Calculated properties

SrMgTe2 [P4/mmm] | AM05 (remark: doubtful: the gap is so narrow that the bands may be crossed or inverted) | calculated lowest direct bandgap: 0.445 eV
orthorhombic ZnGeN2 | DFT (PBE) | calculated lowest direct bandgap: 1.644 eV; vs measured: band gap = 3.4 eV (beta-NaFeO2-type orthorhombic, powder, UV-vis diffuse reflectance)
Hf3La4O12 [R-3] | HSE06 hybrid DFT | calculated lowest direct bandgap: 5.575 eV
Cu4CdMgSi2Se8 [Pm], +2% biaxial strain in the (001) plane, other dimensions held | DFT (PBEsol) | calculated lowest direct bandgap: 0.430 eV
TiGe3C4 [P3m1] | rSCAN | calculated lowest direct bandgap: 1.733 eV
ZrSe2 [P42/nmc] | B3LYP | calculated lowest direct bandgap: 1.639 eV; vs measured: ZrSe2 (P-3m1): smallest direct gap = 1.61 eV
AlBaGeH [P3m1] | revPBE | calculated lowest direct bandgap: 1.223 eV
GaSrGeH [P3m1], +2% biaxial strain in the (10-10) plane, other dimensions held | DFT-LDA (remark: doubtful: the gap is so narrow that the bands may be crossed or inverted) | calculated lowest direct bandgap: 0.067 eV
Al2BiScO6 [P4/mmm] | HSE06 hybrid DFT | calculated lowest direct bandgap: 4.091 eV
LiH [Fm-3m], -1% biaxial strain in the (001) plane | HSE06@PBE | calculated lowest direct bandgap: 3.910 eV
InGaSeTe [P3m1] | HSE06@PBE | calculated lowest direct bandgap: 0.833 eV
AgH2AlCO5 [Imma], on the lattice of NaH2AlCO5 | HSE06@PBE | calculated lowest direct bandgap: 4.564 eV
gamma-CuI [F-43m] | GFN1-xTB (tight binding) | calculated lowest direct bandgap: 2.678 eV; vs measured: band gap = 3.0 eV
SnHfS2Se2 [P3m1], -2.25% uniaxial strain along [11-20] | mBJ | calculated lowest direct bandgap: 1.906 eV
Ge2SiN4 [P2_1/m] | DFT (PBE) | calculated lowest direct bandgap: 2.721 eV
BiAlO3 [R3m], -3% biaxial strain in the (0001) plane, other dimensions held | HSE06@PBE | calculated lowest direct bandgap: 3.911 eV
SnMgN2 [P3m1], on the lattice of MgGeN2 | WC | calculated lowest direct bandgap: 0.150 eV; vs measured: unstrained SnMgN2 (alloy, Fm-3m): band gap = 2.3 eV
t-HfO2 | WC | calculated lowest direct bandgap: 4.664 eV; vs measured: HfO2 (phase not stated): smallest direct gap = 5.9 eV
PtS2, sheet, on the lattice of PtSe2 | HSE06 hybrid DFT | calculated lowest direct bandgap: 2.211 eV
GaLiCl4 [C2/m], -1.5% uniaxial strain along [010] | HSE06@PBE | calculated lowest direct bandgap: 4.565 eV
cubic ZrBaO3 [Pm-3m], at 5 GPa | BLYP | calculated lowest direct bandgap: 3.495 eV; vs measured: ZrBaO3 (cubic perovskite, Pm-3m) at ambient pressure: smallest direct gap = 4.89 eV (UV-visible transmittance)
Li2BaSe2 [I4/mmm] | GW (G₀W₀@PBE) | calculated lowest direct bandgap: 2.986 eV
Ta2O5 [Cmmm], -1% uniaxial strain along [010] | DFT (PBE) | calculated lowest direct bandgap: 2.735 eV; vs measured: unstrained Ta2O5 (Amm2): band gap = 4.0 eV (powder, diffuse reflectance)
orthorhombic perovskite NbKO3 | GW (G₀W₀@PBE) | calculated lowest direct bandgap: 4.067 eV